Computed values

Formula; Space group; System; Theory; Result; observed
C₄H₁₀Cl₂N₆O₄Zn; #14; at a pressure of 8 GPa; MACE-MPA-0 (machine-learned potential); volume 9.0 Å³ per atom; C4H10Cl2N6O4Zn (P21/c) at ambient pressure: volume 10.23 Å³/atom (diffraction)
Al₆GaIn₃As₆Sb₄; #5; under uniaxial strain of -1% in the [100] direction; DFT (PBEsol); calculated smallest direct gap 0.605 eV; -